Simulation summary

Crystal & Symmetry & System & Functional & Calculated bandgap [eV] & experiment \\
\hline
GaAlO$_{3}$ & R32 & - & HSE06@PBE & 6.17 & GaAlO3 (alloy, R-3c): band gap 6.45 eV (film, XPS energy-loss onset) \\
HfZr$_{2}$S$_{6}$ & C2/m & - & GLLB-SC & 1.66 & - \\
AlN & Fm-3m & (001) surface, 6.1 Å film & PBE0@PBE & 5.03 & bulk AlN (wurtzite, P63mc): band gap 6.2 eV (298 K) \\
4H-SnS$_{2}$ & - & sheet, 1-layer & HSE06@PBE & 2.38 & bulk SnS2 (4-layer polytype, P63mc): band gap 2.22 eV (optical absorption) \\
LiGaSe$_{2}$ (11-20) surface & R3m & 4.1 Å thick layer & MS2 & 3.01 & LiGaSe2 (Pna21): band gap 3.66 eV (at 80 K, from the optical absorption edge, on a single crystal) \\
ordered W$_{0.5}$Mo$_{0.5}$ (001) surface & Pmmm & 6.7 Å thick layer & PBEsol & 0.00 & - \\
ordered In$_{0.5}$Al$_{0.5}$P & - & (11-20) film, ~8 Å thick ({110} of the parent cubic lattice), outermost P replaced by Sb & HSE03 & 1.80 & - \\
Sn$_{2}$GeSeTe$_{2}$ (11-20) surface & P3m1 & 4.3 Å thick layer & HSE06 & 1.39 & - \\
monoclinic KO$_{3}$Cl (010) surface & - & 14.0 Å thick layer & HSE06@PBE & 6.85 & bulk KO3Cl (P21/m): band gap 8.0 eV (reflection and photoemission yield spectra) \\
IrSi & - & (100) film, about 8 Å thick & PBE & 0.00 & - \\
ordered Hf$_{0.8}$Zr$_{0.2}$Se$_{2}$ & C2/m & sheet, number of layers: 2 & HSE06@PBE & 1.33 & - \\
WTeMo2O12 & Imm2 & - & HSE06@PBE & 2.78 & - \\